First-principles data

C15 GdAl2 was studied in DFT (r2SCAN), where its m_spin(Gd) equals 7.34 μ_B.
Eu2W3O12 (C2/c) was studied in HSE06+D3 (remark: D3 may have made this false), where its calculated smallest direct gap equals 3.48 eV.
MoI2 (Cmce) was studied in BEEF-vdW, where its magnetic moment equals 0.0 μB per atom.
Within BEEF-vdW, hcp Dy (P6_3/mmc) is found to have a bulk modulus B of 42 GPa. When Dy (P63/mmc) is measured, the bulk modulus is 40.5 GPa (α, 298 K).
delafossite CuCrO2 was studied in revTPSS (remark: in its own antiferromagnetic order), where its magnetic moment equals 0.0 μB per atom.
Within TASK, 2H-MoSe2 (P63/mmc) (on the r2SCAN+rVV10 structure) is found to have a calculated smallest direct gap of 1.57 eV. When it is measured, the smallest direct gap is 1.55 eV (single crystal, 300 K, A exciton transition energy, exciton binding not added, piezoreflectance).
Within revPBE+D3, herzenbergite (SnS) is found to have a volume of 23 Å³/atom. When it is measured, the volume is 24.19 Å³/atom (diffraction).
Within DFT (PBEsol), MoSi2-type OsAl2 is found to have a calculated E_g of 0.3 eV.